{"formula": "TaSnS4", "case": "2D sheet", "xc": "GGA-PBEsol", "remark": "doubtful", "electronic DOS in a window of about ±0.4 eV centered on the Fermi energy [states/eV per atom]": 0.307}
{"formula": "CaCdMo2O8", "sg": "I-4, tetragonal", "case": "point defect Ta_Mo (site 2 of 2), 1-in-4 replacement", "xc": "PBEsol+U", "theoretical widest gap in the density of states around EF [eV]": 2.440, "theoretical occupied-unoccupied gap [eV]": 0.000}
{"formula": "PdCoPt3Ni3", "sg": "P-4m2", "case": "Cu substituting for Pt (next to 4 Ni, 4 Pd and 4 Pt), 16.7% Cu", "xc": "r²SCAN", "electronic DOS in a window of about ±0.4 eV centered on the Fermi energy [states/eV per atom]": 0.907, "spin polarization ratio near the Fermi energy [%]": -60.13, "total magnetization of the cell [Bohr magnetons]": 11.31, "highest spin moment of any atom [Bohr magnetons]": 2.200}
{"formula": "WGeSi", "sg": "I4mm, tetragonal", "xc": "GGA-PBEsol", "enthalpy of formation [eV per atom]": -0.2}
{"formula": "NbN", "sg": "Fm-3m", "xc": "GGA-PBE", "mean atomic volume [A^3/atom]": 11, "experiment": "volume = 10.47 Å³/atom (diffraction)"}
{"formula": "NbNiAl2", "sg": "I-4m2", "case": "(100) surface, 7.6 Å film", "xc": "GGA-PBE", "theoretical band gap Eg [eV]": 0.0}
{"formula": "RuGe2", "case": "slab model of the (111) surface, approximately 14 Å thick", "xc": "r²SCAN", "electronic DOS in a window of about ±0.2 eV centered on the Fermi energy [states/eV per atom]": 0.636}
{"formula": "rock-salt TiN", "sg": "Fm-3m", "case": "(001) surface, 6.4 Å film", "xc": "GGA-PBE", "surface energy σ [J m⁻²]": 1.2}
{"formula": "TiSb2(101) surface", "sg": "I4/mcm, tetragonal", "case": "4.3-Å-thick slab", "xc": "r²SCAN", "work function [eV]": 4.5}
{"formula": "Co2AlSi2(0001) surface", "sg": "P-3m1, trigonal", "case": "13.9-Å-thick slab", "xc": "GGA-PBE", "surface energy σ [J m⁻²]": 1.6}
{"formula": "IrCuAl4", "sg": "R-3m, rhombohedral", "xc": "PET-OMAD-S (machine-learned potential)", "remark": "without LO-TO splitting", "ω_max(Γ) [cm-1]": 310}
{"formula": "MgTaNbO6", "sg": "P42nm, tetragonal", "case": "neutral point defect v_Ta, relative to the pure elements, supercell of 36 atoms", "xc": "GGA-PBE", "energy of formation [eV]": 16.9}
{"formula": "Co2HfSi2", "sg": "I4/mmm, tetragonal", "xc": "GGA-PBE", "electronic DOS in a window of about ±0.2 eV centered on the Fermi energy [states/eV per atom]": 0.533}
{"formula": "Ti2TaMo3", "sg": "Cmmm, orthorhombic", "xc": "WC", "remark": "doubtful: it includes the strain energy of another functional's geometry", "enthalpy of formation [eV per atom]": -0.1}
{"formula": "gray selenium (Se)", "case": "neutral point defect v_Se, supercell of 27 atoms", "xc": "GGA-PBEsol", "average nearest-neighbor outward relaxation at the defect site [Å]": -0.215, "maximum host-atom displacement [Å]": 0.256}
{"formula": "InGa2AlO6", "sg": "Cm, monoclinic", "xc": "GGA-PBE", "electron effective mass [m_0]": 0.25}